formula & space group & case & method & remark & result & experimental value \\
\hline
orthorhombic GaAl2BP4 & Amm2 & Zn dopant on an Al site, substitution level 1/8 & HSE & - & calculated largest energy gap near the Fermi level 1.472 eV; calculated gap between the highest occupied and lowest unoccupied levels 0.000 eV & - \\
Ba2MnTe3 & Pnma & S substituting for Te (site 3 of 3), 1 in 24 & DD-RSH-CAM & not the ground state & calculated largest energy gap near the Fermi level 2.110 eV; calculated gap between the highest occupied and lowest unoccupied levels 2.110 eV; total spin moment per cell 40 μB; maximum local spin moment 4.713 μB & - \\
B1 burnt lime & - & Re dopant on a Ca site, substitution level 1/16 & r²SCAN & doubtful: the run may have ended in a false, metastable or unconverged electronic or spin state & calculated largest energy gap near the Fermi level 2.340 eV; calculated gap between the highest occupied and lowest unoccupied levels 0.000 eV & undoped CaO (Fm-3m): band gap = 6.9 eV (direct, optical) \\
SnSi2Ge3 & Pm & - & HSE & - & calculated largest energy gap near the Fermi level 0.726 eV; calculated gap between the highest occupied and lowest unoccupied levels 0.726 eV & - \\
Pb4SnS4Se & C2/m & neutral Pb vacancy (next to 6 S), 30-atom cell & HSE & - & calculated largest energy gap near the Fermi level 0.545 eV; calculated gap between the highest occupied and lowest unoccupied levels 0.000 eV & - \\
monoclinic Mg3Cd2HgS6 & Cm & Ga dopant on a Cd site (site 2 of 2), substitution level 1/6 & r²SCAN & - & calculated largest energy gap near the Fermi level 1.803 eV; calculated gap between the highest occupied and lowest unoccupied levels 0.000 eV & - \\
ScOF & Fddd & - & HSE & - & calculated largest energy gap near the Fermi level 6.651 eV; calculated gap between the highest occupied and lowest unoccupied levels 6.651 eV & - \\
orthorhombic ditantalum pentoxide (Ta2O5) & Pmmn & Zr dopant on a Ta site, doped with 25% zirconium & HSE & - & calculated largest energy gap near the Fermi level 2.238 eV; calculated gap between the highest occupied and lowest unoccupied levels 0.000 eV; total spin moment per cell 1 μB; maximum local spin moment 0.311 μB & undoped Ta2O5 (phase not stated): band gap = 4.0 eV (approximate) \\
monoclinic BiAt & C2/m & P dopant on a Bi site (5-fold site), substitution level 1/12 & r2SCAN+D3(BJ) & - & calculated largest energy gap near the Fermi level 0.576 eV; calculated gap between the highest occupied and lowest unoccupied levels 0.576 eV & - \\
SnSCNF & Pnma & neutral Sn vacancy, 40-atom cell & HSE12+SOC & - & calculated largest energy gap near the Fermi level 2.766 eV; calculated gap between the highest occupied and lowest unoccupied levels 0.706 eV & - \\
tetragonal Mg6VZnO8 & P4/mmm & neutral O vacancy defect (next to 5 Mg and 1 Zn), supercell size: 32 atoms & HSE & - & calculated largest energy gap near the Fermi level 1.999 eV; calculated gap between the highest occupied and lowest unoccupied levels 1.999 eV; total spin moment per cell 6 μB; maximum local spin moment 2.377 μB & - \\
rhombohedral stannic sulfide (SnS2) & R-3m & - & HSE & - & calculated largest energy gap near the Fermi level 2.258 eV; calculated gap between the highest occupied and lowest unoccupied levels 2.258 eV & SnS2 (P-3m1): band gap = 2.17 eV \\
chalcopyrite magnesium germanium diphosphide & - & Te dopant on a P site, substitution level 1/16 & r2SCAN+rVV10 & - & calculated largest energy gap near the Fermi level 1.279 eV; calculated gap between the highest occupied and lowest unoccupied levels 0.000 eV & undoped MgGeP2 (sphalerite, F-43m): band gap = 2.0 eV \\
tetragonal rubidium hexabromotellurate(IV) (Rb2TeBr6) & I4/m & - & r2SCAN0 & - & calculated largest energy gap near the Fermi level 3.598 eV; calculated gap between the highest occupied and lowest unoccupied levels 3.598 eV & Rb2TeBr6 (Fm-3m): optical gap = 2.0 eV (300 K, diffuse reflectance) \\
trigonal InGa3N4 & P3m1 & - & HSE & - & calculated largest energy gap near the Fermi level 1.789 eV; calculated gap between the highest occupied and lowest unoccupied levels 1.789 eV & In0.25Ga0.75N (alloy, wurtzite, P63mc): band gap = 2.71 eV (film, spectroscopic ellipsometry) \\
monoclinic MgCu2SiSTe3 & Cm & I dopant on a Te site (site 1 of 2), substitution level 1/12 & HSE & - & calculated largest energy gap near the Fermi level 0.829 eV; calculated gap between the highest occupied and lowest unoccupied levels 0.829 eV; total spin moment per cell 1 μB; maximum local spin moment 0.245 μB & - \\